Computed values

compound & symmetry & case & theory & volume [Å³/atom] & experiment \\
\hline
AlCr$_3$ & Pm$\bar{3}$n & - & WC & 11.8 & - \\
C$_{14}$H$_4$F$_6$N$_4$ & P$\bar{1}$ & - & PET-MAD-S 1.6+D3(BJ) (machine-learned potential) & 10.9 & volume = 11.05 Å³/atom (100 K, diffraction) \\
Sn3Si4Ge7 & R3m & R3m order with 29% unlike pairs & PET-OMat-S (machine-learned potential) & 25.2 & - \\
Pt$_2$VSe$_3$Te$_3$ & Cm & - & rev-vdW-DF2 & 23.4 & - \\